DFT results

* hexagonal HfMo$_2$N$_3$ in No. 194: PBE near-Fermi-level density of states (DOS, window half-width ≈ 0.4 eV) 0.353 states/eV per atom, energy per atom referenced to the P$\bar{3}$m1 atomic arrangement -3.246 meV atom⁻¹
* tetragonal ordered Sc$_{0.25}$Ga$_{0.25}$Al$_{0.5}$N in No. 111: PBEsol orientationally averaged effective hole mass (harmonic average) 2.696 mₑ
* Ge3S4Se2, sheet: PBEsol avg. NN distance r$_{NN}$ 2.431 Å, thickness d from the bottommost to the topmost atom 2.933 Å, a 3.459 Å, lattice parameter b 17.93 Å, ⟨d⟩ from the Ge site to its 6 NNs 2.453 Å
* CuPt-ordered InGaP2 in R3m, on the lattice of InAlP2: PBEsol m$_e$* 0.08 mₑ [experiment: InGaP2 (partially ordered, R3m): electron mass = 0.08 m_e (film, from linear shift of interface free-electron to acceptor line in GaAs/InGaP2 heterostructure, magneto-photoluminescence)]
* rhombohedral La$_2$RuAlO$_6$ in No. 148: SevenNet-l3i5 (machine-learned potential) G$_{VRH}$ 43.37 GPa, aggregate Young's modulus Y (VRH) 120.4 GPa, c$_{11}$ 261.1 GPa, c$_{12}$ 179.4 GPa, c$_{13}$ 131.6 GPa, c$_{33}$ 222.0 GPa
* tetragonal CaHg$_2$Sb$_2$ in No. 139, at 4 gigapascals: WC near-Fermi-level density of states (DOS, window half-width ≈ 0.2 eV) 0.465 states/eV per atom
* PbSc2TiO6 in R32: PBE theoretical E$_g$ (direct) 1.967 eV
* hexagonal Mn$_3$Ir in No. 194: PW91 near-Fermi-level density of states (DOS, window half-width ≈ 0.2 eV) 1.105 states/eV per atom
* SnSi7C8 in Cm, at 9 GPa: GFN1-xTB (tight binding) V/N 11 Å^3/atom
* Ge5Si in P-3m1, -3% biaxial strain in the (0001) plane: LDA lowest zone-centre optic mode frequency (negative when imaginary) 37.99 cm⁻¹
* ScInN2 in R-3m, +1.5% uniaxial strain along [0001]: PBE theoretical band gap 1.8 eV
* trigonal ordered Cd$_{0.5}$Zn$_{0.5}$S$_{0.5}$Se$_{0.5}$ in No. 156, biaxially strained by +1% in the (0001) plane, cell otherwise fixed: LDA theoretical band gap 1.1 eV [experiment: Cd0.5Zn0.5S0.5Se0.5 (wurtzite, P63mc): band gap = 2.45 eV (film, 300 K, optical transmission)]
* MgZn3O4 in I-42m, +1.5% biaxial strain in the (100) plane: HSE06@PBE theoretical band gap 2.9 eV [experiment: MgZn3O4 (alloy, P63mc): band gap = 3.83 eV (film, optical absorption)]
* cubic Tl$_2$SnCl$_6$ in No. 225, biaxially strained by -3.6% in the (001) plane: r²SCAN V/N 27 Å^3/atom [experiment: unstrained Tl2SnCl6 (Fm-3m): volume = 27.53 Å³/atom (diffraction)]
* monoclinic Li$_2$CuO$_2$ in No. 15, uniaxial strain ∥ [100]: -1%: LDA V/N 10 Å^3/atom [experiment: unstrained Li2CuO2 (Immm): volume = 9.80 Å³/atom (diffraction)]
* monoclinic ordered Cd$_{0.6}$Mg$_{0.4}$Se$_{0.8}$Te$_{0.2}$ in No. 8: HSE06@PBE theoretical E$_g$ (direct) 1.788 eV
* tetragonal RbScTi$_2$O$_6$ in No. 121: PBEsol mass density 4.779 g/cm3, avg. NN distance r$_{NN}$ 2.058 Å, a 5.346 Å, lattice parameter c 7.832 Å, ⟨d⟩ from the Ti site to its 6 NNs 1.975 Å
* trigonal ordered YIn$_{0.5}$Ga$_{0.5}$O$_3$ in No. 164, constrained to the Sc$_2$InGaO$_6$ lattice: PBEsol theoretical band gap 1.0 eV
* hexagonal Ta$_5$NbC$_6$ in No. 174: MACE-MPA-0 (machine-learned potential) V/N 12 Å^3/atom
* trigonal ordered CdS$_{0.5}$Se$_{0.25}$Te$_{0.25}$ in No. 156, applied [0001]–[1$\bar{1}$00] shear of +3.6%: MACE-MPA-0 (machine-learned potential) elastic strain energy 1.432 meV atom⁻¹, shear stress 0.426 GPa
* Pb2ZrNbO6 in Pmm2: SevenNet-0 (machine-learned potential) lowest zone-centre optic mode frequency (negative when imaginary) -75.75 cm⁻¹
* Ba2HfPbO6 in P4/mmm, +1.5% biaxial strain in the (001) plane, other dimensions held: PBEsol (remark: doubtful) orientationally averaged effective hole mass (harmonic average) 1.481 mₑ
* PtSn4-type IrSn$_4$, biaxially strained by +0.75% in the (001) plane: r²SCAN (remark: doubtful) elastic strain energy 1.291 meV atom⁻¹
* orthorhombic WMoRu$_5$Ir in No. 38, applied [100]–[001] shear of +1.2%: r²SCAN avg. NN distance r$_{NN}$ 2.669 Å, shortest W–neighbor distance in the first coordination shell 2.676 Å, maximum distance from W to its first-shell neighbors 2.764 Å